Crystal, Symmetry, Theory, Remark, Result, lab value
K₃Ta₂AsS₁₁, "Cc, #9", optB88-vdW, -, lattice parameter a 14.397 Å; b lattice parameter 12.441 Å; unit-cell edge length c 9.519 Å; lattice angle β 100.34 °, -
corundum-type titanium(III) oxide, "R3̄c, #167", r2SCAN+U, in its own antiferromagnetic order, net magnetization 0.00 μB/atom, -
C, Fd-3m, r2SCAN+D4, -, maximum phonon frequency at Γ with the non-analytical term correction 1330 1/cm, "zone-centre LO phonon 1331 cm⁻¹ (diamond, degenerate with TO, Raman)"
tetragonal diiron boride, -, r2SCAN, -, ΔHf -0.24 eV per atom, "formation enthalpy -66.89 kJ/mol (powder, 298 K)"